Calculated properties

| Crystal | Symmetry | System | Functional | Remark | Result | experiment |
|---|---|---|---|---|---|---|
| USn | R-3m | +2.4% uniaxial strain along [0001], other dimensions held | r2SCAN meta-GGA | - | near-Fermi-level density of states (DOS, window half-width ≈ 0.2 eV) 1.292 states/eV per atom; spin polarization near the Fermi level 64.32 %; maximum spin magnetic moment on a single atom 2.062 μ_B; ΔE vs. the undeformed cell 8.111 meV atom⁻¹; tension-positive uniaxial stress 4.288 GPa | - |
| Ti-W-Al compound Ti₂WAl₂ | C2/m, monoclinic | biaxially strained by -1.2% in the (001) plane | optB88-vdW | - | near-Fermi-level density of states (DOS, window half-width ≈ 0.2 eV) 0.679 states/eV per atom | - |
| HfMoN2 | P-6m2 | at 8 GPa | r2SCAN meta-GGA | - | near-Fermi-level density of states (DOS, window half-width ≈ 0.2 eV) 0.342 states/eV per atom | - |
| ErP | Fm-3m | - | DFT (PBEsol) | not the ground state | near-Fermi-level density of states (DOS, window half-width ≈ 0.2 eV) 3.733 states/eV per atom; average band velocity magnitude at EF 0.657 10⁵ m/s; spin polarization near the Fermi level -91.57 %; maximum spin magnetic moment on a single atom 2.673 μ_B | ordered moment 5.7 μB (powder, for Er, neutron diffraction) |
| LuScMn4C4 | F222 | - | DFT-LDA | - | near-Fermi-level density of states (DOS, window half-width ≈ 0.2 eV) 0.751 states/eV per atom | - |
| Ti-Zn-Ga compound TiZnGa | P6₃/mmc, hexagonal | - | vdW-DF3-opt2 | - | near-Fermi-level density of states (DOS, window half-width ≈ 0.2 eV) 0.418 states/eV per atom | - |
| La₂AuHgSi₂ (lanthanum gold mercury silicide) | P6̄m2, hexagonal | - | rSCAN | - | near-Fermi-level density of states (DOS, window half-width ≈ 0.2 eV) 0.641 states/eV per atom | - |
| CuCdZn2O4 | P3m1 | - | r2SCAN meta-GGA | - | near-Fermi-level density of states (DOS, window half-width ≈ 0.2 eV) 0.192 states/eV per atom; spin polarization near the Fermi level -96.36 %; maximum spin magnetic moment on a single atom 0.633 μ_B | - |
| Cu-Ag compound Cu₂Ag | P6₃/mmc, hexagonal | - | LAK | - | near-Fermi-level density of states (DOS, window half-width ≈ 0.2 eV) 0.244 states/eV per atom | - |
| MoNi₃Si₅ (molybdenum nickel silicide) | P3m1, trigonal | - | HSE06 hybrid DFT | - | near-Fermi-level density of states (DOS, window half-width ≈ 0.2 eV) 0.240 states/eV per atom | - |
| Ir-Cu-Al compound IrCu₂Al₄ | Cmmm, orthorhombic | external pressure of 1.5 GPa | HSE06 hybrid DFT | - | near-Fermi-level density of states (DOS, window half-width ≈ 0.2 eV) 0.194 states/eV per atom | - |
| GeSbTe₃ | R3m, rhombohedral | biaxially strained by +1.5% in the (0001) plane | rev-vdW-DF2 | - | near-Fermi-level density of states (DOS, window half-width ≈ 0.2 eV) 0.656 states/eV per atom; direction-averaged in-plane stress σip (positive for tension) 0.764 GPa | - |
| Mn-Co-Sn compound Mn₂Co₃Sn | P3̄m1, trigonal | lattice parameters set to Mn₂Co₃Ge values | r2SCAN meta-GGA | - | near-Fermi-level density of states (DOS, window half-width ≈ 0.2 eV) 0.323 states/eV per atom; spin polarization near the Fermi level 69.37 %; maximum spin magnetic moment on a single atom 3.137 μ_B | - |
| BaAg₂As₂ (barium silver arsenide) | I4/mmm, tetragonal | uniaxial strain ∥ [001]: +1.6% | optB88-vdW | - | near-Fermi-level density of states (DOS, window half-width ≈ 0.2 eV) 0.409 states/eV per atom; ΔE vs. the undeformed cell 0.815 meV atom⁻¹; tension-positive uniaxial stress 0.658 GPa | - |
| Sr2CoPt3Si4 | P-4m2 | - | r2SCAN meta-GGA | - | near-Fermi-level density of states (DOS, window half-width ≈ 0.2 eV) 0.418 states/eV per atom; spin polarization near the Fermi level 0.57 %; GH 50.76 GPa; Young's modulus (Voigt–Reuss–Hill average) 132.8 GPa; stiffness matrix element C11 181.6 GPa; stiffness matrix element C12 68.01 GPa | - |
| ZrIr6Al | P4/mmm | -1% uniaxial strain along [001] | MGGAC | - | near-Fermi-level density of states (DOS, window half-width ≈ 0.2 eV) 0.731 states/eV per atom | - |
| RuPtNi4 | C2/m | - | DFT (PBEsol) | - | near-Fermi-level density of states (DOS, window half-width ≈ 0.2 eV) 1.859 states/eV per atom | - |
| Zr-Pt-Al compound ZrPtAl | P6̄2m, hexagonal | uniaxial strain ∥ [11̄00]: -1% | HSE06 hybrid DFT | doubtful: the average over energy may be far from the value at the Fermi level itself, and can even change the other way | near-Fermi-level density of states (DOS, window half-width ≈ 0.2 eV) 0.540 states/eV per atom | - |
| Ta-Nb compound Ta₄Nb₅ | I4/mmm, tetragonal | - | SCAN | - | near-Fermi-level density of states (DOS, window half-width ≈ 0.2 eV) 1.368 states/eV per atom | - |
| Y-Mn-Ni compound YMn₃Ni₂ | P6/mmm, hexagonal | - | PBEsol+SOC | not the ground state | near-Fermi-level density of states (DOS, window half-width ≈ 0.2 eV) 1.345 states/eV per atom; maximum spin magnetic moment on a single atom 0.980 μ_B; maximum absolute local orbital moment 0.024 μ_B | - |
| HfZrTiTe₆ (hafnium zirconium titanium telluride) | Cm, monoclinic | uniaxial strain ∥ [010]: -1% | r2SCAN+D3(BJ) | - | near-Fermi-level density of states (DOS, window half-width ≈ 0.2 eV) 0.277 states/eV per atom; ΔE vs. the undeformed cell 0.695 meV atom⁻¹; tension-positive uniaxial stress -0.711 GPa | - |
| La-Pd-Ag compound La₄PdAg₃ | Pmm2, orthorhombic | biaxially strained by +0.75% in the (001) plane | r2SCAN meta-GGA | - | near-Fermi-level density of states (DOS, window half-width ≈ 0.2 eV) 0.903 states/eV per atom; ΔE vs. the undeformed cell 0.278 meV atom⁻¹; direction-averaged in-plane stress σip (positive for tension) 0.309 GPa | - |
| ZnTaNi2 | P4/mmm | - | DFT (PBEsol) | - | near-Fermi-level density of states (DOS, window half-width ≈ 0.2 eV) 0.594 states/eV per atom; average band velocity magnitude at EF 4.275 10⁵ m/s; GH 73.69 GPa; Young's modulus (Voigt–Reuss–Hill average) 196.3 GPa; stiffness matrix element C11 270.3 GPa; stiffness matrix element C12 153.1 GPa | - |
| CoNi3 | I4/mmm | - | r2SCAN meta-GGA | - | near-Fermi-level density of states (DOS, window half-width ≈ 0.2 eV) 1.151 states/eV per atom; average band velocity magnitude at EF 2.838 10⁵ m/s; spin polarization near the Fermi level -76.11 %; maximum spin magnetic moment on a single atom 1.959 μ_B; orbital magnetic moment of the most magnetic element 0.082 μ_B | CoNi3 (alloy, Fm-3m): ordered moment 1.9 μB (for Co, neutron diffuse scattering) |
| Mo-W-Al compound Mo₄WAl | C2/m, monoclinic | biaxially strained by +2% in the (001) plane | HSE06 hybrid DFT | - | near-Fermi-level density of states (DOS, window half-width ≈ 0.2 eV) 0.402 states/eV per atom; ΔE vs. the undeformed cell 17.57 meV atom⁻¹; direction-averaged in-plane stress σip (positive for tension) 8.885 GPa | - |
| LuMn2Sn2 | I4/mmm | - | PBEsol+SOC | not the ground state | near-Fermi-level density of states (DOS, window half-width ≈ 0.2 eV) 0.985 states/eV per atom; maximum spin magnetic moment on a single atom 3.379 μ_B; maximum absolute local orbital moment 0.022 μ_B | - |
| Ba₂RuFeO₆ (barium ruthenium iron oxide) | Fm3̄m, cubic | uniaxial strain ∥ [111]: -0.75% | v2-sregTM | - | near-Fermi-level density of states (DOS, window half-width ≈ 0.2 eV) 0.504 states/eV per atom; spin polarization near the Fermi level 68.57 %; maximum spin magnetic moment on a single atom 3.904 μ_B | - |
| ordered Zr₀.₇₅Ti₀.₂₅As | P3m1, trigonal | external pressure of 5 GPa | HSE12 | - | near-Fermi-level density of states (DOS, window half-width ≈ 0.2 eV) 0.239 states/eV per atom | - |
| Rh-Cu compound Rh₃Cu₂ | R3̄m, rhombohedral | - | TM | - | near-Fermi-level density of states (DOS, window half-width ≈ 0.2 eV) 1.069 states/eV per atom | - |
| HfTa₂VC₃ (hafnium tantalum vanadium carbide) | R3m, rhombohedral | - | r2SCAN meta-GGA | - | near-Fermi-level density of states (DOS, window half-width ≈ 0.2 eV) 0.627 states/eV per atom | - |
| WNb₂S₆ (tungsten niobium sulfide) | P6̄m2, hexagonal | - | mTASK | - | near-Fermi-level density of states (DOS, window half-width ≈ 0.2 eV) 0.546 states/eV per atom | - |
| NbTa₂SiC₄ | P3m1, trigonal | - | HSE06 hybrid DFT | - | near-Fermi-level density of states (DOS, window half-width ≈ 0.2 eV) 0.168 states/eV per atom; GH 90.77 GPa; Young's modulus (Voigt–Reuss–Hill average) 239.4 GPa; stiffness matrix element C11 367.9 GPa; stiffness matrix element C12 132.8 GPa; stiffness matrix element C13 155.4 GPa | - |